Computed values

DFT (r2SCAN) run on V14MoIr (P4/mmm) finished: cell parameter a = 5.977 Å, lattice constant c = 5.984 Å
DFT (r2SCAN) run on MnAl6 (Cmcm), Cd atom occupying a Mn lattice site, 1/6 substitution finished: cell parameter a = 7.479 Å, b-axis lattice constant = 6.514 Å, lattice constant c = 8.817 Å, ⟨d_NN⟩ (dopant site, 10-fold coordination) = 2.731 Å, change in average atomic volume = 2.660 %
DFT (r2SCAN) run on Au5Ag4In2 (Pbam) finished: cell parameter a = 7.007 Å, b-axis lattice constant = 18.42 Å, lattice constant c = 3.189 Å
DFT-PBEsol run on TeAsCl, two-dimensional structure finished: cell parameter a = 3.861 Å, vertical distance between the top and bottom atoms = 3.125 Å
rVV10 run on AuSb2F12 (P-1) finished: cell parameter a = 5.144 Å, b-axis lattice constant = 5.438 Å, lattice constant c = 8.746 Å [observed: a = 5.3, b = 5.438, c = 8.768 Å (on the paper's own axes)]
DFT (r2SCAN) run on BeZn3Se4 (P-43m), Cu atom occupying a Zn lattice site, 1/12 substitution finished: cell parameter a = 5.526 Å, ⟨d_NN⟩ (dopant site, 4-fold coordination) = 2.398 Å, change in average atomic volume = -0.743 %
DFT (r2SCAN) run on In5Ga3P3As5 (Pmm2) finished: cell parameter a = 4.142 Å, b-axis lattice constant = 8.277 Å, lattice constant c = 11.77 Å
DFT (r2SCAN) run on CdZn2S2Te (Imm2), Cu atom occupying a Zn lattice site, Cu doping level: 10% finished: cell parameter a = 3.939 Å, b-axis lattice constant = 12.43 Å, lattice constant c = 5.818 Å, ⟨d_NN⟩ (dopant site, 4-fold coordination) = 2.383 Å, change in average atomic volume = -1.232 %